First-principles data

- K3Ta2AsO9 in P-3m1: GW (G0W0@HSE06) calculated band-gap energy 4.7 eV
- Hf4AgCu in P4/mmm: HSE06 near-Fermi-level density of states (DOS, window half-width ≈ 0.2 eV) 0.373 states/eV per atom
- LaLu2Zn in P4mm: HSE06 bulk elastic modulus 43 GPa
- hcp In in P63/mmc: vdW-DF-C09 V/N 27 A^3/atom [experiment: In (I4/mmm): volume = 26.14 Å³/atom (diffraction)]
- Cd2SnGeAs4 in I-4: r2SCAN highest Γ-point phonon frequency of the simulation cell 251.8 cm^-1, enthalpy of mixing ΔH_mix from the I-42d end members CdSnAs2 and CdGeAs2 3.342 meV/atom
- Ca3Zn3S5Se in P3m1: PBEsol ΔE_f -1.3 eV/atom
- ZrOTe in P4/nmm: rev-vdW-DF2 calculated band-gap energy 0.6 eV
- HfMo2C2N in P3m1: r2SCAN-L near-Fermi-level density of states (DOS, window half-width ≈ 0.2 eV) 0.340 states/eV per atom
- CdHg4Se5 in I-4: r2SCAN lowest ω_opt(Γ) (< 0 if imaginary) 20.80 cm^-1
- Rh3Sn in I4/mmm, biaxial ε_∥ = -1%, (100) plane: PBEsol lowest ω_opt(Γ) (< 0 if imaginary) 140.2 cm^-1
- Zn4SSe3 in P3m1, at 4.5 GPa: PET-OMat-S (machine-learned potential) V/N 21 A^3/atom
- ScBr2I in C2/m, at p = 2 GPa: rVV10 calculated E_g^dir 1.663 eV
- In3Al2AsSb4 in R3m: PBEsol (remark: without LO-TO splitting) highest-frequency Γ mode without LO–TO splitting 343 cm^-1
- SiGe8C in R3m: r2SCAN ΔE_f 0.3 eV/atom
- V2Os in P-3m1, cell parameters taken from Nb2Os: r2SCAN near-Fermi-level density of states (DOS, window half-width ≈ 0.2 eV) 0.642 states/eV per atom
- yavapaiite-type BaGeP2O8 in C2/m: HSE06+BSE exciton binding energy (lowest direct state) 1.218 eV, real part of the complex refractive index at 589 nm with excitonic effects 1.744
- SiC2N4 in Pn-3m: r2SCAN (remark: without LO-TO splitting) highest-frequency Γ mode without LO–TO splitting 2459 cm^-1
- Ru2Si in Fm-3m: PBEsol (remark: without LO-TO splitting) highest-frequency Γ mode without LO–TO splitting 406 cm^-1
- V4Rh4Ga2BiSb in I-4: HSE06 ΔE_f -0.4 eV/atom
- Cs2LiLuCl6 in Fm-3m: PET-OMat-S (machine-learned potential) ΔE_f -2.3 eV/atom
- stannite Ag2ZnGeS4: PBEsol bulk elastic modulus 70 GPa
- BaSrMgIn in F-43m: PET-OMat-S (machine-learned potential) bulk elastic modulus 23 GPa
- NaLaScNbO6 in R3: PBEsol C33 122.0 GPa, C44 40.05 GPa, highest Γ-point phonon frequency of the simulation cell 703.1 cm^-1, Hill-averaged Poisson ratio 0.297, longitudinal sound speed in the polycrystalline material 5.678 km/s, polycrystalline shear wave velocity 3.051 km/s
- MgZn3Te4 in P-43m, +1.5% biaxial strain in the (110) plane: DD-RSH-CAM calculated band-gap energy 2.5 eV [experiment: unstrained MgZn3Te4 (alloy, F-43m): band gap = 2.4 eV (UV-vis-NIR transmittance)]
- TaMo3 in Fm-3m: r2SCAN+rVV10 near-Fermi-level density of states (DOS, window half-width ≈ 0.2 eV) 0.466 states/eV per atom, mean carrier speed at the Fermi energy 7.255 10⁵ m/s
- PdIrGeSi in Cmmm: r2SCAN+SOC near-Fermi-level density of states (DOS, window half-width ≈ 0.2 eV) 0.341 states/eV per atom
- TaNb2 in Cmcm: PBEsol V/N 18 A^3/atom
- Mg2HgZn2Te5 in R3m, at p = 0.5 GPa: r2SCAN V/N 32 A^3/atom
- Mg2CdTeSe2 in P21: r2SCAN+D3(BJ)-ATM ΔE_f -1.1 eV/atom
- K2PtS2 in Cmc21, at p = 2 GPa: WC calculated E_g^dir 1.681 eV
- Sc6In2O in Fm-3m: HSE06 calculated band-gap energy 0.0 eV
- In3Al2AsN2P2 in Cm: HSE06 ΔE_f -0.3 eV/atom